Simulation summary

crystal & space group & lab value & method & electrical resistivity at 300 K [μΩ-cm] \\
\hline
SrHfP2 & R-3m & - & GGA-PBEsol & 31.7 \\
LaCoGe$_3$ & I4mm & - & GGA-PBEsol & 25.8 \\
Th$_4$PdAg & I422 & - & r²SCAN & 63.3 \\
CaPd$_2$Si$_2$ & I4/mmm & - & r²SCAN & 18.2 \\
Ba$_2$N (dibarium nitride) & R$\bar{3}$m & resistivity 160 μΩ cm (293 K, ideal resistivity) & r²SCAN & 71.5 \\
SrPd$_2$Ag$_3$ & P6/mmm & - & GGA-PBEsol & 6.9 \\
LiPdBi & F$\bar{4}$3m & - & GGA-PBEsol & 13.6 \\
La2ON & R-3m & - & r²SCAN & 18.8 \\
LiAg$_6$In & Fm$\bar{3}$m & - & GGA-PBEsol & 4.9 \\
WGaAl$_4$ & P6$_3$22 & - & r²SCAN & 11.3 \\
NaLiAu & Imma & - & r²SCAN & 8.1 \\
Y$_3$SnB & Pm$\bar{3}$m & - & r²SCAN & 74.6 \\
ThSb (thorium monoantimonide) & Fm$\bar{3}$m & - & GGA-PBEsol & 18.6 \\
Ti$_2$B$_2$C & R$\bar{3}$m & - & GGA-PBEsol & 6.1 \\
ThRhPd$_2$ & P4/mmm & - & GGA-PBEsol & 10.0 \\
Sc$_2$SnC MAX phase & - & - & r²SCAN & 35.4 \\
TiVB4 & P6/mmm & - & GGA-PBEsol & 7.4 \\
Zr$_2$CN & R$\bar{3}$m & - & GGA-PBEsol & 11.7 \\
CsYHg$_4$ & P6/mmm & - & GGA-PBEsol & 81.5 \\
TiP (titanium(III) phosphide) & P6$_3$/mmc & - & GGA-PBEsol & 28.4 \\
Sc$_2$NiZn & Fm$\bar{3}$m & - & GGA-PBEsol & 28.3 \\
PtCd$_2$ & P4/mmm & - & GGA-PBEsol & 6.0 \\
Li$_2$MgGa$_2$ & R$\bar{3}$m & - & r²SCAN & 27.1 \\
LaSn & Cmcm & - & r²SCAN & 60.8 \\
Ti$_2$GeN & P6$_3$/mmc & - & r²SCAN & 19.7 \\
LuCuZnIn & F$\bar{4}$3m & - & r²SCAN & 10.1 \\
LiLaSn$_2$ & Cmcm & - & GGA-PBEsol & 45.1 \\
LuCdIn$_2$ & P4/mmm & - & r²SCAN & 9.7 \\
AcGa2 & P6/mmm & - & r²SCAN & 53.4 \\
LuYS$_2$ & P4/mmm & - & r²SCAN & 27.1 \\
SrRhHgH & P-6m2 & - & r²SCAN & 9.9 \\
ScBeC & P-6m2 & - & r²SCAN & 14.5 \\